Benchmark for Rh2NiGe (Fm-3m)

Net moment
- calculated, PBEsol: 0.242 μB/atom
- calculated, SOGGA: 0.247 μB/atom
- calculated, vdW-DF-C09: 0.239 μB/atom
- calculated, r2SCAN: 0.312 μB/atom
- experiment: 0.1425 μB (saturation moment per atom, 4.2 K, magnetization)